First-principles data

ordered Hf0.5Zr0.5O2 (space group Cmmm, no. 65), under 6 GPa by PBEsol (remark: without LO-TO splitting) => top zone-centre optical mode 815 1/cm
high-temperature hexagonal BaAl2O4 by PET-MAD-S 1.6+D3(BJ) (machine-learned potential) (remark: doubtful: the result may have an error that comes from the set-up or the analysis; without LO-TO splitting) => top zone-centre optical mode 968 1/cm
Ti6Al2C (space group Fm-3m) by PBEsol (remark: without LO-TO splitting) => top zone-centre optical mode 622 1/cm
HfIrCu (space group Cmcm, no. 63), (010) biaxial strain, ε = -1.5% by PET-MAD-S 1.6 (machine-learned potential) (remark: without LO-TO splitting) => top zone-centre optical mode 249 1/cm
RbPbIrH6 (space group F-43m, no. 216) by LDA (remark: without LO-TO splitting) => top zone-centre optical mode 1990 1/cm
hexagonal Ni3Sn, uniaxial strain ∥ [1-100]: +2.4% by r2SCAN (remark: without LO-TO splitting) => top zone-centre optical mode 271 1/cm
Ca3S2Se (space group Immm, no. 71) by r2SCAN (remark: without LO-TO splitting) => top zone-centre optical mode 246 1/cm
BiInS3 (space group P21/m) by r2SCAN (remark: without LO-TO splitting) => top zone-centre optical mode 304 1/cm
Ag2ZnAsS4 (space group I-42m, no. 121) by PBEsol (remark: without LO-TO splitting) => top zone-centre optical mode 295 1/cm
cristobalite-type PNO (space group I2_12_12_1, no. 24), +2% biaxial strain parallel to (010), zero out-of-plane strain by PBEsol (remark: without LO-TO splitting) => top zone-centre optical mode 1270 1/cm
AlPS4 (space group I-4), +1.5% biaxial strain in the (001) plane by r2SCAN (remark: without LO-TO splitting) => top zone-centre optical mode 545 1/cm
ordered Cd0.5Hg0.5Se (space group P4/mmm, no. 123) by HSEsol (remark: without LO-TO splitting) => top zone-centre optical mode 162 1/cm
AgBO2 (space group Cc, no. 9) by r2SCAN (remark: without LO-TO splitting) => top zone-centre optical mode 1389 1/cm
2H-TaSe2, [1-100]–[0001] shear strain: +2.25% by rVV10 (remark: without LO-TO splitting) => top zone-centre optical mode 250 1/cm
Nb2V3Al (space group R-3m, no. 166), (11-20) biaxial strain, ε = -2.4% by PBEsol (remark: without LO-TO splitting) => top zone-centre optical mode 490 1/cm
Rh3Ag2Sb (space group P-3m1), -2.4% biaxial strain in the (0001) plane by PET-OMAD-S (machine-learned potential) (remark: without LO-TO splitting) => top zone-centre optical mode 242 1/cm
TiTaCo2Ge2 (space group P4mm, no. 99) by PBEsol (remark: without LO-TO splitting) => top zone-centre optical mode 323 1/cm
SeO2 (space group Pmc2_1, no. 26), uniaxial ε_[010] = +3%, ε_⊥ = 0 by r2SCAN+D3(BJ) (remark: without LO-TO splitting) => top zone-centre optical mode 933 1/cm
Lu2SSe2 (space group Immm, no. 71) by PET-OMAD-S (machine-learned potential) (remark: without LO-TO splitting) => top zone-centre optical mode 263 1/cm
In2Al3P4Sb (space group R3m, no. 160), +2% biaxial strain parallel to (11-20), zero out-of-plane strain by PBEsol (remark: without LO-TO splitting) => top zone-centre optical mode 418 1/cm
Cr4N (space group Cmmm, no. 65), under 7.5 GPa by MACE-MPA-0 (machine-learned potential) (remark: without LO-TO splitting) => top zone-centre optical mode 644 1/cm
AgGa2S3I (space group Cm, no. 8) by LDA (remark: without LO-TO splitting) => top zone-centre optical mode 369 1/cm
Nb2IrPt5 (space group I4/mmm), -1% uniaxial strain along [100] by PET-OMat-S (machine-learned potential) (remark: without LO-TO splitting) => top zone-centre optical mode 171 1/cm
Zr4CN (space group Cmmm, no. 65), +2% biaxial strain parallel to (010), zero out-of-plane strain by HSE06 (remark: without LO-TO splitting) => top zone-centre optical mode 588 1/cm
InNbF6 (space group Fm-3m, no. 225) by PBEsol (remark: without LO-TO splitting) => top zone-centre optical mode 658 1/cm
In3As2 (space group R-3m, no. 166) by GFN1-xTB (tight binding) (remark: without LO-TO splitting) => top zone-centre optical mode 221 1/cm
RuTe2 (space group Pa-3, no. 205) by LDA (remark: without LO-TO splitting) => top zone-centre optical mode 238 1/cm [measured: highest zone-centre phonon 247 cm⁻¹ (single crystal, 80 K, far-infrared reflectance peak)]
Mg4VO5 (space group I4/m, no. 87) by PBEsol (remark: not the ground state; without LO-TO splitting) => top zone-centre optical mode 538 1/cm
Sc2IrPd (space group P4/mmm) by rev-vdW-DF2 (remark: doubtful: differences from other cells or methods may come from unequal k-meshes, smearings or other settings; without LO-TO splitting) => top zone-centre optical mode 288 1/cm
Al4P3N (space group R3m) by r2SCAN (remark: without LO-TO splitting) => top zone-centre optical mode 700 1/cm
Hf2S (space group P63/mmc), +1.5% biaxial strain in the (0001) plane by r2SCAN (remark: without LO-TO splitting) => top zone-centre optical mode 311 1/cm
In3GaSe4 (space group R3m) by rVV10 (remark: without LO-TO splitting) => top zone-centre optical mode 241 1/cm